Simulation summary

Compound & System & Theory & Mean atomic volume [Å³/atom] & experimental value \\
\hline
ilmenite sodium antimonate & (0001) plane strained biaxially by -1.2% & revPBE & 14 & unstrained NaSbO3 (R-3): volume 12.92 Å³/atom (diffraction) \\